GGA-PBEsol gives monoclinic GeHgLi2S3Se [Cm, No. 8] an average volume per atom of 21.9 Å³ per atom.
BLYP gives rhombohedral Ge2SiSn2 [R3m, No. 160] (remark: doubtful: it includes the strain energy of another functional's geometry) a formation energy of 0.17 eV/atom.
LDA predicts that tetragonal Au7Ni [I4/mmm, No. 139] has a density of states N(E) averaged over approximately EF ± 0.2 eV of 0.431 states/eV per atom.
PET-OMat-S (machine-learned potential) predicts that rhombohedral Cu4Ru3 [R3m, No. 160] has an average volume per atom of 13.0 Å³ per atom.
GGA-PBEsol predicts that tetragonal CuFSSr [P4/nmm, No. 129] (-3.6% uniaxial deformation along [001]) has an average volume per atom of 16.1 Å³ per atom. When unstrained CuFSSr (P4/nmm) is measured, the volume is 16.94 Å³/atom (diffraction).
MEAM (force field) predicts that monoclinic AlNi [C2/m, No. 12] (ε_biax = +3% in the (001) plane, all other strains zero) (remark: doubtful: it relaxed to a cell whose proportions differ from the given one's by over 8%) has a strain-induced change in total energy of 21.83 meV per atom and a direction-averaged in-plane stress σip (positive for tension) of 8.283 GPa.
MACE-MPA-0 (machine-learned potential) predicts that tetragonal FeNi4Pt4 [I4/mmm, No. 139] (-0.8% uniaxial deformation along [100]) has an average volume per atom of 13.3 Å³ per atom.
WC gives orthorhombic Co2Fe2Mn3 [Fmmm, No. 69] (at a pressure of 6 GPa) a computed bandgap energy of 0.00 eV.
GGA-PBEsol predicts that monoclinic Hf2O8TiZr [Pm, No. 6] (+2% uniaxial deformation along [001]) has a hole eff. mass (directional harmonic avg.) of 2.791 m₀, a strain-induced change in total energy of 0.983 meV per atom and a uniaxial tensile stress (negative in compression) of 0.864 GPa.
GGA-PBEsol gives orthorhombic GePt2Si [Pmma, No. 51] a formation energy of -0.53 eV/atom.
TM gives orthorhombic Cd4OS3 [Pmn2_1, No. 31] (-3% uniaxial deformation along [100]) a computed bandgap energy of 0.67 eV.
rVV10 predicts that triclinic C2H8ClN5O [P-1, No. 2] (-4.5% strain along the [001] axis, no transverse cell relaxation) (remark: doubtful) has an electron effective mass of 3.87 m₀.
r²SCAN gives rhombohedral Sn4Ti7 [R-3m, No. 166] a density of states N(E) averaged over approximately EF ± 0.4 eV of 0.972 states/eV per atom.
PET-OMat-S (machine-learned potential) gives tetragonal As2PdY [P4/nmm, No. 129] a C44 of 50.65 GPa, a polycrystalline Poisson's ratio ν (Hill average) of 0.295, an aggregate compressional wave velocity VP of 4.396 km/s, a transverse sound velocity vt of the polycrystalline aggregate of 2.372 km/s and a Debye characteristic temperature from elastic data of 291.6 K.
HSE06 predicts that willemite-type zinc germanate (-2% uniaxial deformation along [0001]) has an average volume per atom of 13.3 Å³ per atom. In the lab, unstrained Zn2GeO4 (R-3) shows a volume of 13.41 Å³/atom (diffraction).
HSE06 gives TiMn2Te6 [C2/m] (+1.5% shear strain between [010] and [001]) a maximum site-projected spin moment of 3.823 μ_B.
optB88-vdW gives monoclinic CoMg5S6 [C2/m, No. 12] a computed bandgap energy of 0.00 eV.
B3LYP predicts that trigonal AgF6KPt [P312, No. 149] has a computed direct gap Eg,dir of 4.438 eV and a median of the optical transition energies of 10.77 eV.
MACE-MPA-0 (machine-learned potential) predicts that cubic AuBa2O6Sc [Fm-3m, No. 225] has a lowest zone-center optical phonon frequency (negative if imaginary) of 102.9 1/cm.
HSE06@PBE gives orthorhombic CaO2Zn [Pmmn, No. 59] ((001) in-plane biaxial strain of +2.4%) a computed direct gap Eg,dir of 4.290 eV.
r²SCAN predicts that triclinic HfPbRb2Se4 [P1, No. 1] (remark: doubtful) has an electron effective mass of 0.66 m₀.
WC predicts that monoclinic cobalt sulfarsenide [P2/m, No. 10] has a density of states N(E) averaged over approximately EF ± 0.2 eV of 0.491 states/eV per atom.
r²SCAN predicts that cubic CoCr4GaS8 [F-43m, No. 216] (remark: doubtful: it includes the strain energy of another functional's geometry) has a formation energy of -0.90 eV/atom.
HISS predicts that TiZr2Ru4Ge2Si2 [Immm] has a computed bandgap energy of 0.00 eV.
GGA-PBEsol gives tetragonal AlAsGa2P2 [I4/mmm, No. 139] (in the In2AlP2As lattice) a computed bandgap energy of 0.00 eV.
optB88-vdW predicts that trigonal Al6CoCu2Ir [P-3m1, No. 164] (P-3m1 ordered phase, 33% dissimilar pairs) (remark: doubtful: it includes the strain energy of another functional's geometry) has a formation energy of -0.50 eV/atom.
HSE06 gives Mg3Cd3S4Se2 [P3m1] (-3% biaxial strain in the (0001) plane) an out-of-plane strain ε⊥ for the (0001) orientation of 2.620 %.
PET-MAD-S 1.6+D3(BJ) (machine-learned potential) predicts that trigonal AsBrPo [P3m1, No. 156] has a formation energy of -0.28 eV/atom.
GGA-PBEsol predicts that rhombohedral FLi3S3Te [R3m, No. 160] has an electron effective mass of 0.42 m₀.
PBEsol+DMFT gives tetragonal FeMn3Pt2 [P4/mmm, No. 123] a maximum long-time d-shell magnetic moment in the paramagnetic phase of 3.844 μ_B and a largest equal-time local magnetic moment of any d shell of 3.960 μ_B.
PBEsol+SOC predicts that rhombohedral GdHO [R-3m, No. 166] ((0001) in-plane biaxial strain of -1.5%) (remark: doubtful) has an electron effective mass of 6.98 m₀.
rev-vdW-DF2 predicts that trigonal GeSeZn [P3m1, No. 156] has a density of states N(E) averaged over approximately EF ± 0.2 eV of 0.336 states/eV per atom and an avg. Fermi velocity vF of 7.601 10⁵ m/s.